Computed values

| formula | space group | theory | result | expt. |
|---|---|---|---|---|
| Sc₂N | R3̄m | r2SCAN meta-GGA | bulk elastic modulus 106 GPa | - |
| Ti₃W | P2₁/m | r2SCAN meta-GGA | 400–700 nm absorption cross section per volume of a sphere in water in the small-particle limit 13 μm²/μm³; 700–1350 nm absorption cross section per volume of a sphere in water in the small-particle limit 5.2 μm²/μm³ | - |
| Ruddlesden-Popper SrLa₂Al₂O₇ | - | r2SCAN meta-GGA | rigidity modulus 97.4 GPa; elastic modulus 247 GPa; Poisson's ratio (μ) 0.27; calculated density 6.09 g/cm³; bulk modulus B 176 GPa; universal anisotropy factor A_U 0.59 | shear modulus 100 GPa (polycrystal, 88.1% dense, ultrasonic), Poisson's ratio 0.203, bulk modulus 137 GPa |
| WRh₃Ga₂ | P4/mmm | r2SCAN meta-GGA | main component V_zz of the EFG tensor at W 7.99 ×10²¹ V/m²; EFG asymmetry parameter η at the W site 0.00; main component V_zz of the EFG tensor at Ga -1.85 ×10²¹ V/m²; EFG asymmetry parameter η at the Ga site 0.00; absolute value of eQV_zz/h at the gallium nucleus 7.67 MHz; highest Ga NQR frequency 3.83 MHz | - |
| Ni₂AuAl₂ | P4/mbm | r2SCAN meta-GGA | minimum Ni–Al interatomic distance 2.43 angstrom; minimum Ni–Au interatomic distance 2.70 angstrom | - |
| Y₂SnN | R3̄m | r2SCAN meta-GGA | volume per atom 20.8 A^3/atom | - |
| ScCo₂Zn₄ | I4/mmm | r2SCAN meta-GGA | absolute value of eQV_zz/h at the zinc nucleus 13.5 MHz; highest Zn NQR frequency 4.02 MHz | - |
| Y₆GaSe₂S₃ | C2/m | r2SCAN meta-GGA | minimum Y–S interatomic distance 2.78 angstrom; minimum Y–Ga interatomic distance 2.81 angstrom; minimum Y–Se interatomic distance 2.90 angstrom | - |
| NaBaInTe3 | P21/m | r2SCAN+rVV10 | Ba 5p electron count per atom (filled states) 6.0; DOS-weighted average of E − E_VBM over occupied Ba 5p states -13.00 eV; In 5s electron count per atom (filled states) 1.1; DOS-weighted average of E − E_VBM over occupied In 5s states -5.84 eV; In 5p electron count per atom (filled states) 1.8; Te 5s electron count per atom (filled states) 1.8 | - |
| TmAu4 | I4/m | r2SCAN meta-GGA | unscreened Drude plasma frequency ħω_p 5.15 eV; lowest volume plasmon energy E_p 11.69 eV; plasmonic figure of merit −ε′/ε″ at 633 nm 0.20; total solar absorptance of an opaque surface 40 %; luminous transmittance T_lum for a 10 nm thin film 21 %; hyperbolic spectral bandwidth Δ(ħω) 0.00 eV | - |
| FrEuPS₄ | P2₁/m | r2SCAN+rVV10 | VBM offset between the two spin channels 2.36 eV; conduction band edge splitting ΔE_c between spin channels 0.00 eV | - |
| Pb2MnV2O8(OH) | P21/m | r2SCAN+U | V 3d electron count per atom (filled states) 2.9; DOS-weighted average of E − E_VBM over occupied V 3d states -3.86 eV; O 2p electron count per atom (filled states) 4.9; DOS-weighted average of E − E_VBM over occupied O 2p states -3.13 eV; H 1s electron count per atom (filled states) 0.3; DOS-weighted average of E − E_VBM over occupied H 1s states -7.02 eV | - |